First-principles data

cubic calcium lead fluoride CaPbF₆ (Fm-3m), pressure: 4 GPa / BLYP / lowest optical phonon at the zone centre (negative if imaginary): -75.58 cm⁻¹ / mean electronic relative permittivity: 2.098 / long-wavelength refractive index (mean over directions): 1.448 / birefringence (extraordinary less ordinary index): 0.000
trigonal ZrNbCGa (P-3m1) / r²SCAN / resistivity at 300 K: 45.6 μΩ cm
cubic barium gallium niobium oxide Ba₂GaNbO₆ (Fm-3m), biaxial ε∥ = -3%, (111) plane / r²SCAN / lattice constant a: 7.954 Å / density: 7.051 g/cm³ / mean distance to the nearest neighbour: 2.141 Å / shortest distance from Nb to its first shell of neighbours: 1.983 Å / longest distance from Nb to its first shell of neighbours: 1.983 Å / strain normal to the (111) plane: 1.813 %
Cu2GeTe3 (Imm2) / r²SCAN / lattice constant a: 4.288 Å / lattice constant b: 12.65 Å / lattice constant c: 5.933 Å / density: 6.013 g/cm³ / mean distance to the nearest neighbour: 2.566 Å / shortest distance from Cu to its first shell of neighbours: 2.554 Å [experiment: a = 4.212 Å (X-ray powder diffraction, on the paper's own axes); Cu2GeTe3 (tetragonal): density = 6.05 g/cm³]
trigonal In₇Pb₂ intermetallic (P-31m) / GGA-PBEsol / lowest optical phonon at the zone centre (negative if imaginary): 28.74 cm⁻¹
RbClF2 (R-3m) / AFQMC / cohesive energy: 2.694 eV/atom
orthorhombic TaNbAsBi (Pmm2) / HSE (remark: without LO-TO splitting) / top optical phonon: 260 cm⁻¹
orthorhombic ordered Sn₀.₂₅Ge₀.₇₅O₂ (Immm) / r2SCAN0 / energy of mixing from GeO2 and SnO2 in the P42/mnm structure: 45.87 meV/atom
tetragonal Ta₂Pt intermetallic (I4/mcm) / r²SCAN / density of states within about 0.2 eV of the Fermi level: 0.634 states/eV per atom / Drude plasma energy (mean over directions): 3.607 eV / Drude plasma energy (in the basal plane): 3.479 eV / Drude plasma energy (along c): 3.850 eV / resistivity times mean free path, ρλ (mean over directions): 15.53 10⁻¹⁶ Ω m² / resistivity times mean free path, ρλ (in the basal plane): 16.93 10⁻¹⁶ Ω m²
tetragonal ordered Ir₃Si₀.₅Ge₀.₅ (I-42m), under uniaxial strain of +2.25% in the [001] direction, other dimensions fixed / GGA-PBEsol (remark: without LO-TO splitting) / top optical phonon: 384 cm⁻¹
L21 Co₂MnGa, +1.5% [111] uniaxial strain / r²SCAN / lowest optical phonon at the zone centre (negative if imaginary): 215.2 cm⁻¹
BeZnSi2As4 (I-42m) / DFT-LDA (remark: doubtful: it includes the strain energy of another functional's geometry) / energy of formation: -0.17 eV per atom
monoclinic Sc₃AsS₂Se₄ (Cm), +2.25% [010] uniaxial strain / MACE-MPA-0+D3(BJ) (machine-learned potential) / volume: 21.9 Å³ per atom
orthorhombic La₂Ag₂ZnHgGa₄ (C222) / r²SCAN / density of states within about 0.2 eV of the Fermi level: 0.358 states/eV per atom
cubic Ti₂NbCu intermetallic (Fm-3m) / HSE / elastic constant C44: 61.77 GPa / Poisson's ratio (Hill average): 0.320 / longitudinal speed of sound in a polycrystal: 5.687 km/s / transverse speed of sound in a polycrystal: 2.928 km/s / elastic Debye temperature: 391.2 K
orthorhombic ordered Ga₀.₂₅Al₀.₇₅N (Pmn2₁) / GGA-PBEsol / volume: 10.7 Å³ per atom
Re3C (P-6m2) / r2SCAN+rVV10 / density of states within about 0.4 eV of the Fermi level: 0.396 states/eV per atom
monoclinic Na₂ZnGeSeS₃ (Cm) / r²SCAN (remark: without LO-TO splitting) / top optical phonon: 383 cm⁻¹
monoclinic TeO₂ (C2) / GGA-PBEsol / volume: 14.9 Å³ per atom [experiment: TeO2 (P41212): volume = 14.66 Å³/atom (diffraction)]
tetragonal Au₃AgCu₂ intermetallic (P4/mmm) / SG4 / volume: 15.0 Å³ per atom
orthorhombic CaNiCu intermetallic (Imma) / PET-OMat-S (machine-learned potential) (remark: without LO-TO splitting) / top optical phonon: 226 cm⁻¹
As2SeSCl2 (Pm) / SevenNet-0+D3(BJ) (machine-learned potential) / highest zone-centre vibration of the computed cell: 310.9 cm⁻¹
Cd4Te3S (P-43m) / WC (remark: doubtful: it includes the strain energy of another functional's geometry) / energy of mixing from CdTe and CdS in the F-43m structure: 26.39 meV/atom
cubic barium titanium tantalum oxide Ba₂TiTaO₆ (Fm-3m) / r²SCAN (remark: without LO-TO splitting) / top optical phonon: 736 cm⁻¹